Computed values

| crystal | symmetry | functional | remark | highest-frequency Γ mode without LO–TO splitting [cm^-1] | experimental value |
|---|---|---|---|---|---|
| orthorhombic perovskite NdScO₃ | - | r2SCAN meta-GGA | without LO-TO splitting | 670 | highest zone-centre phonon = 667 cm⁻¹ (295 K, polarized Raman) |
| monoclinic LaTaO₄ | P2₁/c | r2SCAN meta-GGA | without LO-TO splitting | 865 | highest zone-centre phonon = 832 cm⁻¹ (polycrystal, 97.5% dense, infrared reflectivity fit) |